CsCl-type LiAg by MACE-MPA-0 (machine-learned potential) → volume per atom 16 Å³ per atom; vs experiment: volume 15.90 Å³/atom (diffraction)
rhombohedral Li2TaNbO6 (space group R3) by DFT (PBEsol) → volume per atom 11 Å³ per atom
orthorhombic InGa2Al2Sb5 (space group Imm2), -2% biaxial strain parallel to (100) by MACE-MPA-0 (machine-learned potential) → volume per atom 30 Å³ per atom
trigonal ZrS2 (space group P-3m1) by optB88-vdW → volume per atom 23 Å³ per atom
Ba2La2MnO6 (space group I4/mmm), -0.5% uniaxial strain along [110] by MACE-MPA-0 (machine-learned potential) → volume per atom 18 Å³ per atom
rhombohedral CdZnSn2O6 (space group R3), +0.5% biaxial strain parallel to (0001) by SevenNet-0 (machine-learned potential) → volume per atom 13 Å³ per atom
orthorhombic Sr2Si, -1.5% biaxial strain parallel to (010) by DFT (PBE) → volume per atom 33 Å³ per atom; vs experiment: unstrained Sr2Si (Pnma): volume 33.35 Å³/atom (diffraction)
hexagonal MnCoP (space group P-62m) by PET-OMat-S (machine-learned potential) → volume per atom 11 Å³ per atom; vs experiment: MnCoP (Pnma): volume 11.68 Å³/atom (diffraction)
orthorhombic InGaAlSb3 (space group Imm2) by DFT (PBE) → volume per atom 32 Å³ per atom
tetragonal Ta3Nb4N7 (space group I4/mmm), -2% biaxial strain parallel to (001) by DFT (PBE) → volume per atom 11 Å³ per atom
Fe2Si (space group P63/mmc) by PET-OMat-S (machine-learned potential) → volume per atom 11 Å³ per atom
wurtzite SnC (space group P63mc) by PET-OMAD-S (machine-learned potential) → volume per atom 16 Å³ per atom